DFT results

Mg₃La₄Sn (R3̄m) (lattice fixed to that of Mg₃Y₄Sn) was studied in HSE06, where its calculated band gap equals 0.0 eV.

C₁₀H₁₀Br₆IN₂P (C2/m) was studied in LDA, where its calculated band gap equals 0.6 eV.

Within evGW0@PBEsol, C10H16N2O8Pd (P1) (at 0.5 GPa) is found to have a calculated band gap of 5.7 eV.

FeNi7B4 (Cmm2) (+4.5% shear strain between [001] and [010]) was studied in HSE12, where its calculated band gap equals 0.0 eV.

ZnTa4In5 (P4/mmm) (on the lattice of ZnZr4In5) was studied in LDA, where its calculated band gap equals 0.0 eV.

Within HLE17, C₁₀H₁₄O₄Pt (P1̄) is found to have a calculated band gap of 2.7 eV.

MoO₂ (Pa3̄) (lattice fixed to that of RuO₂) was studied in SCAN+rVV10, where its calculated band gap equals 0.0 eV.

Within r2SCAN+rVV10, ordered VRhAs₀.₇₅P₀.₂₅ (Pm) is found to have a calculated band gap of 0.0 eV.

Within HSE06, ordered Hg₀.₄Mg₀.₆S₀.₂Se₀.₈ (R3m) (uniaxial strain ∥ [0001]: +2.4%) is found to have a calculated band gap of 1.0 eV.

Within HSE06, VMnAl₂ (P4/mmm) ((001) biaxial strain, ε = +3%) is found to have a calculated band gap of 0.0 eV.

KSrCO₃F (P6̄m2) ((0001) biaxial strain, ε = -3%) was studied in GW (G0W0 from PBE), where its calculated band gap equals 6.8 eV. Measurements on unstrained KSrCO3F (P-6m2) find an optical gap of 6.36 eV (single crystal, UV transmission cut-off wavelength).

Within r²SCAN, Nb₅Fe (P4/mmm) is found to have a calculated band gap of 0.0 eV.